{"formula": "La2Sb", "sg": "I4/mmm", "observed": "volume = 32.32 Å³/atom (diffraction)", "xc": "PW91", "volume per atom [Å³ per atom]": 33.5}